First-principles data

## Ca₂Hg₃Ge (#166)
DFT (PBE) results
volume: 25.3 Å³/atom

## Rb₂CaHfSe₄ (#12), +2.4% uniaxial strain along [100]
DFT (PBE) results
volume: 30.2 Å³/atom

## antiperovskite Sc₃InN
DFT (PBEsol) results
density of states within about 0.2 eV of the Fermi level: 0.433 states/eV per atom

## HfZrTi2S8 (P2/m)
SCAN results
remark: doubtful
mean electron mass: 0.82 m_e

## MnCd2Al (Fm-3m)
DFT (PBEsol) results
density of states within about 0.2 eV of the Fermi level: 0.596 states/eV per atom
mean Fermi velocity: 4.560 10⁵ m/s
spin polarisation near the Fermi level: -47.59 %
largest spin moment on one atom: 3.368 μB

## Ag₂CuSn (#187), at 4 GPa
r2SCAN+rVV10 results
calculated band gap: 0.00 eV

## Ga₂AlAs₃ (#156)
DFT (PBE) results
volume: 23.8 Å³/atom

## InGaAlAs₃ (#8)
SevenNet-l3i5 (machine-learned potential) results
energy of formation: -0.36 eV/atom

## MgGeP₂ (#166)
DFT (r2SCAN) results
density: 3.732 g/cm³
mean distance to the nearest neighbour: 2.565 Å
lattice constant a: 3.592 Å
lattice constant c: 18.98 Å
mean distance from the P site to its 6 nearest neighbours: 2.611 Å
expt.: MgGeP2 (sphalerite, F-43m): density = 2.92 g/cm³ (298 K, X-ray)

## Hf₃SSe₅ (#146), +1% biaxial strain in the (0001) plane
PET-OMat-S+D3(BJ) (machine-learned potential) results
energy relative to the unstrained cell: 2.083 meV/atom
mean in-plane stress, positive in tension: 1.377 GPa

## HgCdSeTe (R3m)
Stillinger-Weber (force field) results
elastic constant C44: 18.58 GPa
Poisson's ratio (Hill average): 0.310
longitudinal speed of sound in a polycrystal: 3.244 km/s
transverse speed of sound in a polycrystal: 1.701 km/s
elastic Debye temperature: 180.9 K

## RuCoAl₂ (#139)
DFT (PBEsol) results
lattice constant a: 4.103 Å
lattice constant c: 11.68 Å
density: 7.228 g/cm³
mean distance to the nearest neighbour: 2.513 Å
shortest distance from Co to its first shell of neighbours: 2.515 Å
longest distance from Co to its first shell of neighbours: 2.521 Å

## wurtzite GaAs (#186)
AM05 results
remark: without LO-TO splitting
top optical phonon: 267 cm-1
expt.: GaAs (P63mc): highest zone-centre phonon = 267 cm⁻¹ (nanostructure, Raman scattering at room temperature)

## NaInI₂O₆ (#7), -1.5% biaxial strain in the (001) plane
HSE06@PBE results
calculated smallest direct gap: 1.821 eV

## SbGaAs2 (R3m)
MACE-MPA-0 (machine-learned potential) results
remark: without LO-TO splitting
top optical phonon: 222 cm-1

## InGaNAs (#156)
MACE-MPA-0 (machine-learned potential) results
energy of formation: -0.11 eV/atom

## Ti₅C₂N₃ (#166), -2% biaxial strain in the (0001) plane
GFN1-xTB (tight binding) results
volume: 9.2 Å³/atom

## beta-InSe, -0.8% biaxial strain in the (0001) plane
DFT (LDA) results
calculated band gap: 0.43 eV
expt.: unstrained InSe (P63/mmc): band gap = 1.28 eV

## SrPbSn₂O₆ (#121)
SCAN results
remark: doubtful: it includes the strain energy of another functional's geometry
energy of formation: -2.07 eV/atom

## ordered CdS₀.₅Se₀.₅ (#156), +0.5% biaxial strain in the (0001) plane
Stillinger-Weber (force field) results
volume: 26.4 Å³/atom

## CuAu-ordered In₀.₅Ga₀.₅Sb (#115)
DFT (PBEsol) results
energy of formation: -0.08 eV/atom

## phenacite-type Ge₃N₄
DFT (r2SCAN) results
elastic Debye temperature: 589.0 K

## L12 Mg₃Sn
DFT (r2SCAN) results
elastic constant C44: 26.99 GPa
Poisson's ratio (Hill average): 0.251
longitudinal speed of sound in a polycrystal: 4.924 km/s
transverse speed of sound in a polycrystal: 2.841 km/s
elastic Debye temperature: 335.2 K

## K4P3I3 (Cm), on the lattice of K4P3Br3
DFT (PBE) results
mean distance to the nearest neighbour: 2.914 Å
mean distance from the I site to its 4 nearest neighbours: 3.422 Å